* InBiS<sub>2</sub>, thin film exposing the (100) face, ~12 Å thick, indexed on the ordered crystal's axes, outermost S replaced by O: HISS+SOC electron work function 4.2 eV
* AgIBr<sub>2</sub> (space group #12), (100)-oriented surface, thickness t = 3.7 Å: r2SCAN+D4 E<sub>vac</sub> − E<sub>VBM</sub> 5.7 eV
* CrRh2 (space group I4/mmm): PBEsol electronic DOS in a window of about ±0.2 eV centered on the Fermi energy 0.979 states/eV per atom, mean Fermi speed 4.469 10⁵ m/s, G<sub>H</sub> 152.2 GPa, Young's modulus (Voigt–Reuss–Hill average) 388.2 GPa, elastic stiffness c11 565.1 GPa, elastic stiffness c12 104.6 GPa
* Be<sub>2</sub>Zn<sub>3</sub>S<sub>3</sub>Se<sub>2</sub> (space group #160), neutral S vacancy (next to 3 Be and 1 Zn), cell size N<sub>atoms</sub> = 40: r2SCAN average outward displacement of the defect's nearest neighbors -0.046 angstrom, largest host-atom relaxation distance 0.816 angstrom
* Ta<sub>11</sub>Ru (space group #12): r2SCAN lattice parameter a 8.050 angstrom, unit cell dimension b 13.83 angstrom, length of lattice vector c 4.632 angstrom
* Ca<sub>2</sub>MgAu<sub>4</sub>Ga<sub>3</sub> (space group #115): SOGGA11 electronic DOS in a window of about ±0.4 eV centered on the Fermi energy 0.460 states/eV per atom
* U2Fe2Sn (space group P4/mbm), (100) surface, 3.6 Å film: PBEsol (remark: doubtful) electron work function 3.2 eV
* Ca<sub>3</sub>ZnAl<sub>3</sub>Ge<sub>2</sub> (space group #189): MACE-MPA-0 (machine-learned potential) volume per atom 21 A^3/atom
* SnSi7Ge8 (space group Amm2), neutral Ge vacancy (site 3 of 4), 32-atom cell, from the pure elements: LDA (remark: doubtful: it includes the strain energy of another functional's geometry) E<sub>f</sub> 2.6 eV
* GaAlGe (space group #216), (110)-oriented surface, thickness t = 6.6 Å: mBEEF (remark: doubtful) electron work function 4.4 eV
* Ca<sub>2</sub>H<sub>3</sub>Br (space group #164), neutral Br vacancy, cell size N<sub>atoms</sub> = 54: r2SCAN computed E<sub>gap</sub> (HOMO-LUMO) 0.772 eV
* MnAl<sub>12</sub> (space group #204), Ta-for-Mn substitution, 1-in-4 replacement: LDA electronic DOS in a window of about ±0.4 eV centered on the Fermi energy 0.339 states/eV per atom
* Zr<sub>4</sub>PtAg (space group #123), Ni-for-Pt substitution, 1-in-4 replacement: HSE06 substitution energy 1.6 eV
* Mo<sub>4</sub>BSi (space group #124), (101)-oriented surface, thickness t = 5.5 Å: HSE06 computed energy band gap 0.0 eV
* Ni<sub>2</sub>MnGa (space group #139), (100)-oriented surface, thickness t = 5.6 Å: PET-OMat-S (machine-learned potential) specific surface energy 1.8 J/m2
* Y3ZrIr8 (space group Cm), neutral Ir vacancy (site 2 of 4), 36-atom cell: PBEsol (remark: doubtful: the average over energy may be far from the value at the Fermi level itself, and can even change the other way) electronic DOS in a window of about ±0.4 eV centered on the Fermi energy 0.746 states/eV per atom
* NiCuAl<sub>2</sub> (space group #160), (11-20)-oriented surface, thickness t = 8.2 Å: LDA electronic DOS in a window of about ±0.2 eV centered on the Fermi energy 0.575 states/eV per atom
* CsHgTlCl<sub>6</sub> (space group #149), (11-20)-oriented surface, thickness t = 13.7 Å: rev-vdW-DF2 E<sub>vac</sub> − E<sub>VBM</sub> 7.5 eV
* hcp Co (space group #194), Cr at a substitutional site, 1-in-36 replacement: r2SCAN (remark: doubtful: it includes the strain energy of another functional's geometry) substitution energy 0.8 eV
* Sr<sub>5</sub>Cu<sub>2</sub>O<sub>8</sub> (space group #139), neutral O vacancy, cell size N<sub>atoms</sub> = 45: AM05 (remark: doubtful) cell spin magnetic moment 0.290 μ_B, largest on-site spin moment 0.347 μ_B
* trigonal Ti<sub>2</sub>C (space group #166), F-for-C substitution, 1-in-12 replacement: r2SCAN substitution energy -1.1 eV
* AgBi<sub>2</sub>O<sub>3</sub>F (space group #11): PBEsol lowest optical phonon frequency at Γ (imaginary shown as negative) 31.35 cm^-1
* Co<sub>2</sub>Ni<sub>2</sub>GeSi<sub>3</sub> (space group #42): HSE06 (remark: doubtful: it includes the strain energy of another functional's geometry) ΔE<sub>f</sub> -0.3 eV per atom
* Ba<sub>2</sub>SnGeO<sub>6</sub> (space group #4): MS2 harmonic mean of the directional hole effective masses 3.749 mₑ
* InAl<sub>2</sub>P<sub>3</sub> (space group #156), neutral P vacancy (site 4 of 6), cell size N<sub>atoms</sub> = 48: PBEsol (remark: doubtful: the moment doesn't fit the electron count, so bands are partly filled on this k-mesh) cell spin magnetic moment 0.556 μ_B, largest on-site spin moment 0.047 μ_B
* Hf<sub>3</sub>Ge (space group #1), Ga-for-Ge substitution, 1-in-8 replacement: r2SCAN lattice parameter a 5.439 angstrom, unit cell dimension b 8.200 angstrom, length of lattice vector c 8.209 angstrom, average of the 9 shortest interatomic distances from the doping site 2.835 angstrom, change in average atomic volume 0.175 %
* PtMn (space group P4/mmm): HSE06 (remark: not the ground state) electronic DOS in a window of about ±0.4 eV centered on the Fermi energy 0.221 states/eV per atom, spin polarisation in the vicinity of the Fermi level -14.29 %, largest on-site spin moment 4.285 μ_B; vs measured: ordered moment = 4.3 μB (powder, for Mn, 295 K, neutron diffraction)
* YScAg<sub>4</sub> (space group #65), (100)-oriented surface, thickness t = 7.6 Å: HSE06 computed energy band gap 0.0 eV
* LaUAs<sub>2</sub> (space group #123), (110)-oriented surface, thickness t = 5.9 Å: r2SCAN electron work function 3.4 eV
* V<sub>3</sub>C (space group #63), (110)-oriented surface, thickness t = 8.4 Å: r2SCAN+rVV10 electron work function 3.9 eV
* L10 FeNi (space group P4/mmm), (110) surface, 8.7 Å film: LDA electron work function 4.5 eV
* YTlSSe (space group #186): HISS computed energy band gap 2.1 eV